Crystal; Symmetry; System; Method; Remark; Result; measured
Ti; Fm-3m; -; GGA-PBEsol; -; volume 16.6 Å³/atom; Ti (P63/mmc): volume 17.66 Å³/atom (diffraction)
SnHf2S4Se2; P3m1, trigonal; biaxially strained by -0.75% in the (0001) plane; SevenNet-l3i5+D3(BJ) (machine-learned potential); -; volume 22.7 Å³/atom; -
HfBa2GeO6; P4/mmm, tetragonal; -; GGA-PBEsol; doubtful; calculated band gap 1.56 eV; -
intermetallic ZrRhAl5; P4/mmm, tetragonal; -; r2SCAN meta-GGA; -; "lattice constant a 4.174 Å; lattice constant c 6.754 Å; density 4.643 g/cm³; mean distance to the nearest neighbour 2.609 Å"; -
intermetallic EuNiSn3; I4mm, tetragonal; biaxially strained by -0.8% in the (001) plane; GGA-PBEsol; -; "density of states within about 0.2 eV of the Fermi level 0.542 states/eV per atom; spin polarisation near the Fermi level 40.23 %; largest spin moment on one atom 6.565 μB; energy relative to the unstrained cell 1.178 meV/atom; mean in-plane stress, positive in tension -0.976 GPa"; -
MnIrO4 (manganese iridium oxide); P21, monoclinic; -; rVV10; -; "density 7.385 g/cm³; mean distance to the nearest neighbour 1.958 Å; lattice constant a 3.042 Å; lattice constant b 8.789 Å; lattice constant c 5.234 Å; β of the conventional cell 90.33 °"; -
intermetallic Nb5Cr4; I4/mmm, tetragonal; -; SevenNet-0 (machine-learned potential); -; lowest optical phonon at the zone centre (negative if imaginary) 47.67 cm⁻¹; -
ordered Ba0.25Sr0.75TiO3; Amm2, orthorhombic; -; r2SCAN meta-GGA; -; "density 5.321 g/cm³; mean distance to the nearest neighbour 2.087 Å; lattice constant a 7.858 Å; lattice constant b 7.862 Å; lattice constant c 7.916 Å; mean distance from the Ti site to its 6 nearest neighbours 1.971 Å"; -
V2AlB2 (vanadium aluminum boride); Cmmm, orthorhombic; using the Mn2AlB2 cell parameters; PBEsol+SOC; -; "density of states within about 0.2 eV of the Fermi level 0.868 states/eV per atom; largest spin moment on one atom 0.180 μB; largest orbital moment on one atom, in size 0.001 μB"; -
intermetallic YCo2Al2; I4/mmm, tetragonal; -; HSE06 hybrid DFT; -; "elastic constant C33 190.5 GPa; elastic constant C44 30.33 GPa; Poisson's ratio (Hill average) 0.369; longitudinal speed of sound in a polycrystal 5.603 km/s; transverse speed of sound in a polycrystal 2.556 km/s; elastic Debye temperature 342.6 K"; -
Y3GaSe4S2; P1; -; HSE06 hybrid DFT; -; calculated band gap 2.54 eV; -
intermetallic Ti2Sn; P63/mmc, hexagonal; biaxially strained by +1.2% in the (10-10) plane; PET-OMat-S (machine-learned potential); -; "energy relative to the unstrained cell 3.217 meV/atom; mean in-plane stress, positive in tension 2.275 GPa"; -
Hf6NO; R-3; at 3 GPa; HSE06 hybrid DFT; -; volume 17.0 Å³/atom; -
intermetallic Ta4Al; Fmmm, orthorhombic; -; PET-OMat-S (machine-learned potential); -; energy of formation -0.08 eV/atom; Ta4Al (phase not stated): formation enthalpy -43.5 kJ/mol (298 K, Knudsen effusion mass spectrometry)
intermetallic Cr5Co; Cmmm, orthorhombic; -; GGA-PBEsol; doubtful; "density of states within about 0.2 eV of the Fermi level 0.768 states/eV per atom; spin polarisation near the Fermi level 41.64 %; largest spin moment on one atom 1.132 μB"; -
intermetallic FeCo4Pt6Mn; Pmm2, orthorhombic; -; r2SCAN meta-GGA; -; net moment 1.43 μB/atom; -